zircon-type yttrium orthophosphate by PBE0+D3(BJ)-ATM -> theoretical band gap 8.54 eV; vs observed: optical gap 8.55 eV (powder, 7 K, exciton peak in VUV luminescence excitation spectrum)
orthorhombic Cd<sub>3</sub>Se<sub>2</sub>Te (Cmc2<sub>1</sub>), under biaxial strain of +2% in the (010) plane, other dimensions fixed by HSE06@PBE -> theoretical band gap 0.97 eV
tetragonal InO<sub>6</sub>Pb<sub>2</sub>Sb (P4/mmm), same cell size and shape as Pb<sub>2</sub>GaSbO<sub>6</sub> by PBE -> theoretical band gap 0.24 eV
hexagonal B<sub>2</sub>Co<sub>3</sub>Sc (P6/mmm) by LDA -> theoretical band gap 0.00 eV
WZ indium(III) phosphide by PBE0@PBE -> theoretical band gap 2.04 eV; vs observed: InP (P63mc): band gap 1.42 eV (nanostructure, 300 K, photoluminescence)
Ca2ZrTiO6 (I4/m) by HSE06 -> theoretical band gap 4.43 eV
BiSbSeTe<sub>2</sub>, ultrathin sheet by HSE06 -> theoretical band gap 1.17 eV
rhombohedral CsH<sub>6</sub>KO<sub>6</sub>Sn (R3) by r2SCAN -> theoretical band gap 4.29 eV